formula, space group, observed, method, compression modulus [GPa]
CuPdTe, "Pnma, #62", -, r²SCAN, 85
CuAu2TaTe4, "P-42m, #111", -, r²SCAN, 32
Al20Si4P15, "Pmma, #51", -, r²SCAN, 85
Ba3N, "P6_3/mcm, #193", -, r2SCAN+rVV10, 14
Ca4YAsS4, "Immm, #71", -, r2SCAN+rVV10, 66
Ti2V2W3Zn, "P4mm, #99", -, r²SCAN, 191
TbPdSn, Pnma, -, r²SCAN, 101
Mn3Al2Si4, "Cmcm, #63", -, r²SCAN, 134
As2S3, "P6_3, #173", "As2S3 (monoclinic alpha (orpiment), P21/c): bulk modulus = 13.3 GPa (300 K, high-pressure powder XRD)", r2SCAN+rVV10, 18
Cu3CdFeGaTa2O12, "P-1, #2", -, r2SCAN+U, 217
GeS2, P-4m2, GeS2 (amorphous): bulk modulus = 13.5 GPa, r²SCAN, 23
Mo3Al2Ge4, "C222, #21", -, r²SCAN, 176
Si2B, "I4_1/amd, #141", -, r²SCAN, 120
Hf2(BO4)(PO4), "I-4m2, #119", -, r²SCAN, 235
Li7Nb8O24, "P1, #1", -, r²SCAN, 109
CaTiO3, "R-3, #148", "CaTiO3 (perovskite, Pnma): bulk modulus = 177 GPa (adiabatic)", r²SCAN, 150